Simulation summary

VFe4AlSi2 (No. 166), (10-10) biaxial strain, ε = -0.75%; HSE06 (remark: without LO-TO splitting); highest zone-center phonon frequency: 416 cm⁻¹
P2Te2O7 (No. 12); HSE06; volume: 16.6 Å³ per atom
Mo7Rh (P4/mmm); LAK; density of states within about 0.2 eV of the Fermi level: 0.992 states/eV per atom
Au2CuSn (No. 160); vdW-DF-cx; formation energy: 0.05 eV per atom
Nb2Zr4B3C (C2); PBEsol; calculated band gap: 0.00 eV
Li2BiIO6 (No. 225); LDA (remark: doubtful); hole mass (harmonic mean over directions): 0.570 m_e
Ta2Al (No. 69); N12; volume: 16.8 Å³ per atom
SrCuAg (No. 187); optB88-vdW; formation energy: -0.25 eV per atom
TlCdRhF6 (No. 149); SCAN (remark: doubtful: it includes the strain energy of another functional's geometry); formation energy: -2.01 eV per atom
Y3PdZn2 (No. 164); HSE06; calculated band gap: 0.00 eV
chalcopyrite silver aluminum diselenide, +2% [001] uniaxial strain; B1WC; volume: 24.0 Å³ per atom [measured: unstrained AgAlSe2 (I-42d): volume 23.83 Å³/atom (diffraction)]
MoRu3Cu2 (No. 123); mBEEF; volume: 13.1 Å³ per atom
Al2S2Te (No. 109); MS1; hole mass (harmonic mean over directions): 1.888 m_e
lanthanum monoxide (No. 225); optPBE-vdW; volume: 17.3 Å³ per atom
RbLiCdSeS (No. 20); PBEsol; mean electronic relative permittivity: 4.939; long-wavelength refractive index (mean over directions): 2.222
Rb2TeO2F4 (No. 87), -1.6% [001] uniaxial strain; PBEsol; static dielectric constant: 5.6
Sc2AgF8 (C2/m); r²SCAN; lowest optical phonon at the zone centre (negative if imaginary): 67.92 cm⁻¹
Rb4H2O2BrCl (No. 6); PBEsol (remark: doubtful); hole mass (harmonic mean over directions): 9.286 m_e
AlPbO3 (P-31m); PET-MAD-S 1.6 (machine-learned potential); shear modulus (Hill average): 31.65 GPa; Young's modulus (Hill average): 85.03 GPa; elastic constant C11: 206.3 GPa; elastic constant C12: 67.01 GPa; elastic constant C13: 43.81 GPa; elastic constant C33: 124.1 GPa
CoPt5 (No. 189); HSE06 (remark: doubtful: the run may have ended in a false, metastable or unconverged electronic or spin state); lowest optical phonon at the zone centre (negative if imaginary): -319.9 cm⁻¹
BaZnAgSnGe (No. 44); HSEsol; calculated band gap: 0.00 eV
barium hexafluoroiridate(IV) (No. 166); LDA; lowest optical phonon at the zone centre (negative if imaginary): -92.88 cm⁻¹
ScPb2TaO6 (No. 38); PET-MAD-S 1.6+D3(BJ) (machine-learned potential); volume: 13.6 Å³ per atom
TiAg4Al (No. 65); HSE06 (remark: without LO-TO splitting); highest zone-center phonon frequency: 242 cm⁻¹
Ba2CaNbSe6 (C2/m); r²SCAN; volume: 29.2 Å³ per atom
Sc2InAlN4 (R-3m), +0.75% biaxial strain in the (0001) plane; LDA; calculated band gap: 1.23 eV
NiCu (Pm-3m), on the lattice of PdCu; PBEsol+DMFT; largest lasting moment of a d shell in the paramagnet: 0.440 μB; largest instantaneous moment of a d shell: 1.020 μB; mass enhancement of the quasiparticles: 3.106
Nb2Mo2CN3 (No. 10); PBEsol (remark: without LO-TO splitting); highest zone-center phonon frequency: 718 cm⁻¹
Na2CuTaS4 (No. 121); HSEsol (remark: without LO-TO splitting); highest zone-center phonon frequency: 440 cm⁻¹
MgHg6Te7 (No. 160), +1.6% [0001] uniaxial strain; HSE06; calculated band gap: 0.15 eV
Cu3SbS4 (No. 215); SCAN; density of states within about 0.2 eV of the Fermi level: 0.242 states/eV per atom
Hf4CuC2S (No. 187); MACE-MPA-0 (machine-learned potential) (remark: doubtful: the cell is unstable against strain in DFT); elastic constant C44: 17.34 GPa; Poisson's ratio (Hill average): 0.346